DFT results

[Stillinger-Weber (force field)] ZnTe in R3m: volume = 28 Å³ per atom [measured: ZnTe (F-43m): volume = 28.22 Å³/atom (diffraction)]
[PBEsol] Cr3TlTe3 in P63/m: volume = 22 Å³ per atom
[optB88-vdW] CuSbPCl in P3m1: volume = 22 Å³ per atom
[MACE-MPA-0 (machine-learned potential)] ullmannite (nickel antimony sulfide), +2.4% isotropic strain within the (001) plane: volume = 18 Å³ per atom [measured: unstrained NiSbS (P213): volume = 16.95 Å³/atom (diffraction)]
[PET-MAD-S 1.6 (machine-learned potential)] HfCr2 in Fd-3m: volume = 15 Å³ per atom
[PBEsol] ordered Hg0.5Cd0.5S0.5Te0.5 in R3m, +1.5% isotropic strain within the (10-10) plane: volume = 30 Å³ per atom
[rSCAN] Ag2GeS3 in Cmc21: volume = 22 Å³ per atom [measured: volume = 22.06 Å³/atom (diffraction)]
[LDA] ZrCoBi in F-43m: volume = 19 Å³ per atom
[SevenNet-l3i5 (machine-learned potential)] wurtzite BP in P63mc: volume = 12 Å³ per atom [measured: BP (F-43m): volume = 11.68 Å³/atom (diffraction)]
[MEAM (force field)] L10 iron palladium, pressurized to 10 GPa: volume = 13 Å³ per atom
[r2SCAN] CoPdNi2Si8 in Cm, +1.6% isotropic strain within the (001) plane: volume = 14 Å³ per atom
[MACE-MPA-0+D3(BJ) (machine-learned potential)] ordered MoSe1.5Te0.5 in P3m1, -1.5% isotropic strain within the (0001) plane: volume = 21 Å³ per atom